First-principles data

- Cu$_{2}$Co$_{2}$PtNi (P4/mmm), +0.5% biaxial strain in the (001) plane: PBEsol DOS within ~0.2 eV of E$_{F}$ 1.129 states/eV per atom, spin polarisation of the electronic states near the Fermi level -68.57 %, largest single-site spin moment (m$_{max}$) 1.717 μ_B, E$_{strained}$ − E$_{unstrained}$ 0.440 meV atom⁻¹, mean in-plane stress (negative in compression) 1.044 GPa
- BaVO$_{2}$H (P4/mmm): WC DOS within ~0.2 eV of E$_{F}$ 0.431 states/eV per atom, spin polarisation of the electronic states near the Fermi level 79.44 %, largest single-site spin moment (m$_{max}$) 1.518 μ_B
- HfTaGa (Ima2): PBEsol DOS within ~0.2 eV of E$_{F}$ 0.409 states/eV per atom, VRH shear modulus G 103.0 GPa, E$_{VRH}$ 255.7 GPa, Drude ħω_p (rms average over x, y and z) 3.119 eV, product of resistivity and electron mean free path, averaged over directions 21.10 10⁻¹⁶ Ω m², ν$_{H}$ 0.241
- La2AgCu (Amm2): PBEsol DOS within ~0.2 eV of E$_{F}$ 0.938 states/eV per atom, average electron speed at the Fermi level 2.619 10⁵ m/s, VRH shear modulus G 11.83 GPa, E$_{VRH}$ 33.00 GPa, Drude ħω_p (rms average over x, y and z) 3.150 eV, product of resistivity and electron mean free path, averaged over directions 19.01 10⁻¹⁶ Ω m²
- ZrTaSeTe$_{3}$ (P3m1): rVV10 DOS within ~0.2 eV of E$_{F}$ 0.544 states/eV per atom
- Cd4Bi2O (I4/mmm): HSEsol DOS within ~0.2 eV of E$_{F}$ 0.206 states/eV per atom
- CaLaPdZn$_{2}$ (Imm2), +2.4% biaxial strain in the (100) plane: r2SCAN DOS within ~0.2 eV of E$_{F}$ 0.676 states/eV per atom, E$_{strained}$ − E$_{unstrained}$ 7.577 meV atom⁻¹, mean in-plane stress (negative in compression) 2.065 GPa
- Co$_{2}$Si (Fm$\bar{3}$m), +1% biaxial strain in the (001) plane: PBEsol DOS within ~0.2 eV of E$_{F}$ 1.444 states/eV per atom, average electron speed at the Fermi level 2.967 10⁵ m/s, spin polarisation of the electronic states near the Fermi level -37.85 %, largest single-site spin moment (m$_{max}$) 0.273 μ_B, E$_{strained}$ − E$_{unstrained}$ 2.213 meV atom⁻¹, mean in-plane stress (negative in compression) 2.939 GPa
- La$_{2}$Pd$_{2}$PBiO$_{2}$ (P4mm), at 10 GPa: r2SCAN DOS within ~0.2 eV of E$_{F}$ 0.396 states/eV per atom
- Cr$_{2}$Se$_{3}$ (R$\bar{3}$c): PBEsol+SOC DOS within ~0.2 eV of E$_{F}$ 0.131 states/eV per atom, largest single-site spin moment (m$_{max}$) 3.058 μ_B, maximum absolute local orbital moment 0.004 μ_B [measured: Cr2Se3 (R-3): ordered moment 2.6 μB (for Cr, 6.5 K, quoted from the magnetic structure study of Adachi et al.)]
- Sc$_{2}$CuSi$_{2}$ (P4/mbm), on the lattice of Sc2AgSi2: HSE06 DOS within ~0.2 eV of E$_{F}$ 0.398 states/eV per atom
- Ru$_{2}$Cu$_{3}$ (I4/mmm): LDA DOS within ~0.2 eV of E$_{F}$ 0.982 states/eV per atom
- antiperovskite La$_{3}$AlC: OFR2 DOS within ~0.2 eV of E$_{F}$ 0.714 states/eV per atom
- MgCdPd$_{3}$Si (R3m), -1.6% uniaxial strain along [1-100]: vdW-DF3-opt2 DOS within ~0.2 eV of E$_{F}$ 0.216 states/eV per atom, E$_{strained}$ − E$_{unstrained}$ 2.082 meV atom⁻¹, applied uniaxial stress (σ > 0 for tension) -2.431 GPa
- Ta$_{2}$V$_{3}$Cr (R$\bar{3}$m): PBEsol DOS within ~0.2 eV of E$_{F}$ 0.683 states/eV per atom, VRH shear modulus G 83.01 GPa, E$_{VRH}$ 221.9 GPa, elastic modulus C$_{11}$ 332.3 GPa, elastic modulus C$_{12}$ 161.3 GPa, elastic modulus C$_{13}$ 178.8 GPa
- Mn$_{2}$N (P6$_{3}$/mmc), at 6 GPa: HISS DOS within ~0.2 eV of E$_{F}$ 0.300 states/eV per atom